{"formula": "Hf5TaN6", "sg": "No. 38", "xc": "GGA-PBE", "longest Hf bond length in the first coordination shell [Å]": 2.294}
{"formula": "MnHfO3", "sg": "No. 161", "case": "biaxially strained by +0.75% in the (0001) plane", "xc": "GGA-PBE", "highest spin magnetic moment among all atomic sites [μB]": 4.381, "elastic strain energy [meV/atom]": 1.133, "average in-plane stress (σxx + σyy)/2 (tensile > 0) [GPa]": 2.187}
{"formula": "ordered NiGe0.5Si0.5", "sg": "No. 11", "case": "(001) in-plane biaxial strain of +2%, no out-of-plane cell relaxation", "xc": "GGA-PBEsol", "average nearest-neighbor distance [Å]": 2.315, "minimum distance from Ni to its nearest neighbors [Å]": 2.284, "longest Ni bond length in the first coordination shell [Å]": 2.819}
{"formula": "rock-salt tantalum carbide", "sg": "No. 225", "case": "biaxially strained by -2.4% in the (001) plane", "xc": "GGA-PBE", "remark": "without LO-TO splitting", "highest-frequency Γ mode without LO–TO splitting [cm^-1]": 620}
{"formula": "BaW6O18", "sg": "No. 183", "case": "biaxially strained by +3% in the (0001) plane", "xc": "GGA-PBEsol", "calculated density [g/cm³]": 6.610, "average nearest-neighbor distance [Å]": 1.964, "minimum distance from O to its nearest neighbors [Å]": 1.884, "longest O bond length in the first coordination shell [Å]": 1.975, "strain along the (0001) plane normal [%]": -0.314}
{"formula": "silicon diselenide", "sg": "No. 152", "case": "biaxially strained by +0.5% in the (0001) plane", "xc": "PET-OMat-S+D3(BJ) (machine-learned potential)", "remark": "without LO-TO splitting", "highest-frequency Γ mode without LO–TO splitting [cm^-1]": 430, "measured": "unstrained SiSe2 (bulk chain structure of edge-sharing tetrahedra, Ibam): highest zone-centre phonon 515 cm⁻¹ (Raman)"}
{"formula": "HfSnSSe3", "sg": "P3m1", "xc": "DFT-LDA", "lowest q = 0 optical phonon frequency ν_opt (minus sign if imaginary) [cm^-1]": 28.25}
{"formula": "aluminum tantalate", "sg": "No. 36", "case": "uniaxial strain ∥ [001]: -3%", "xc": "PET-OMat-S (machine-learned potential)", "elastic strain energy [meV/atom]": 3.845, "uniaxial stress (+ tensile, − compressive) [GPa]": -3.752}
{"formula": "antifluorite magnesium plumbide", "xc": "GGA-PBEsol", "lowest q = 0 optical phonon frequency ν_opt (minus sign if imaginary) [cm^-1]": 180.4}
{"formula": "MnP-type NiSi", "sg": "Pnma", "case": "+1.5% shear strain between [010] and [100]", "xc": "r²SCAN+rVV10", "N(E) within ~0.2 eV of EF [states/eV per atom]": 0.250}
{"formula": "BaMnWSnO6", "sg": "F-43m", "xc": "GGA-PBE", "magnetic moment per atom [μ_B/atom]": 0.47}
{"formula": "SiO2", "sg": "I4/mmm", "case": "+0.5% biaxial strain in the (001) plane", "xc": "r2SCAN meta-GGA", "computed band gap [eV]": 6.05, "measured": "unstrained SiO2 (α-quartz, P3121): band gap 8.9 eV"}